{"formula": "bct tin", "sg": "I4/mmm", "xc": "PBEsol", "remark": "doubtful", "atomic volume [Å^3/atom]": 26.4, "expt.": "volume 29.51 Å³/atom (diffraction)"}
{"formula": "AgNiPO4", "sg": "Pnma", "xc": "PBE+U", "atomic volume [Å^3/atom]": 11.4}